- NaSbTe2 (R-3m), +3.6% uniaxial strain along [0001]: CHGNet 0.3.0 (machine-learned potential) lowest optical phonon frequency at Γ (imaginary shown as negative) 39.30 cm^-1
- HfZr2TiO8 (No. 10): RPBE electron effective mass m* 1.29 m0
- Sn2AsBr (No. 38), at p = 1.5 GPa: LDA atomic volume 25.2 Å3/atom
- Sb2Te3 (No. 166), (0001) biaxial strain, ε = +1%: r²SCAN computed band-gap energy 0.00 eV; vs lab value: unstrained Sb2Te3 (tetradymite, R-3m): band gap = 0.3 eV (298 K)
- InScO3 (No. 156), (11-20) biaxial strain, ε = +2.4%: HSE06 computed minimum direct band gap 3.472 eV
- Pb2SeTe, nanosheet: LDA valence band maximum below the vacuum level 4.69 eV
- Al, at p = 16 GPa: revTPSS computed band-gap energy 0.00 eV; vs lab value: Al (Fm-3m) at ambient pressure: band gap = 0 eV (a metal, no gap)
- Cd4S3Se (No. 156), (0001) biaxial strain, ε = -1.5%: GLLB-SC computed minimum direct band gap 1.662 eV
- CuAu-ordered GaAlN2, under uniaxial strain of -3% in the [001] direction: r²SCAN atomic volume 10.8 Å3/atom
- Nb5Ni4As4 (I4/m): PBE max. atomic spin moment m_s 0.000 Bohr magnetons
- In2Ga2AlP5 (No. 160): PBEsol direction-averaged hole mass m_h (harmonic mean) 0.237 m0
- Hg2ZnTe3 (Imm2), +0.75% biaxial strain in the (010) plane: Stillinger-Weber (force field) lowest optical phonon frequency at Γ (imaginary shown as negative) 47.18 cm^-1
- Co4NiSi10 (No. 12), under uniaxial strain of -1.2% in the [010] direction: PBE computed band-gap energy 0.00 eV
- WMo2ReS8 (No. 25): r²SCAN+D3(BJ) density of states within about 0.4 eV of the Fermi energy 0.227 states/eV per atom
- tetragonal HfO2: HSE06@PBE computed minimum direct band gap 6.548 eV; vs lab value: HfO2 (phase not stated): smallest direct gap = 5.9 eV
- SnTe (No. 63): rev-vdW-DF2 formation energy per atom -0.28 eV/atom; vs lab value: SnTe (NaCl structure (B1), Fm-3m): formation enthalpy = -61.2 kJ/mol, or -0.317 eV/atom (298 K)
- MnFeSi (P63/mmc): r²SCAN density of states within about 0.2 eV of the Fermi energy 0.933 states/eV per atom, spin polarization around the Fermi energy -48.31 %, max. atomic spin moment m_s 2.654 Bohr magnetons
- Ta2ZrTiO8 (No. 25): MACE-MPA-0 (machine-learned potential) atomic volume 10.9 Å3/atom
- AuHg3 (No. 223): r²SCAN+SOC atomic volume 21.5 Å3/atom
- Sn3Ge3Si2 (P3m1): PBE atomic volume 27.3 Å3/atom
- Ti3HfCN3 (No. 38), (100) biaxial strain, ε = +1.5%: r²SCAN density of states within about 0.2 eV of the Fermi energy 0.369 states/eV per atom
- Ba2OCl2 (No. 65), at the lattice parameters of Ba2OBr2: PBE+D3(BJ) computed minimum direct band gap 3.252 eV
- Mg3Cu2O4Cl2 (I4/mmm): PET-OMAD-S (machine-learned potential) atomic volume 13.3 Å3/atom
- Zn3SSeTe (No. 156), (11-20) biaxial strain, ε = -1.5%: SevenNet-l3i5 (machine-learned potential) atomic volume 24.1 Å3/atom
- CsCl-type PdMg (Pm-3m): r²SCAN atomic volume 15.8 Å3/atom; vs lab value: volume = 15.19 Å³/atom (diffraction)
- BiSe2 (No. 194): PBE+D3(BJ) density of states within about 0.2 eV of the Fermi energy 0.781 states/eV per atom, relative total energy (C2/m phase taken as zero) 250.1 meV per atom
- In6GaAlN8 (No. 6): GFN1-xTB (tight binding) bulk modulus B_0 81 GPa
- TiF2Br2 (No. 65): LDA atomic volume 22.8 Å3/atom
- ZnGeTe2 (No. 123): PET-OMat-S (machine-learned potential) lowest optical phonon frequency at Γ (imaginary shown as negative) -72.60 cm^-1
- Co2Pd2SiGe (P-6m2), at 4 GPa: revPBE density of states within about 0.2 eV of the Fermi energy 0.598 states/eV per atom
- GeC (No. 156), (0001) biaxial strain, ε = -1.5%: PBEsol lowest optical phonon frequency at Γ (imaginary shown as negative) 101.8 cm^-1
- TiV3O6 (No. 146): PBEsol total density of states (TDOS) at E_F 0.581 states/eV per atom, spin polarization around the Fermi energy 38.23 %, max. atomic spin moment m_s 1.209 Bohr magnetons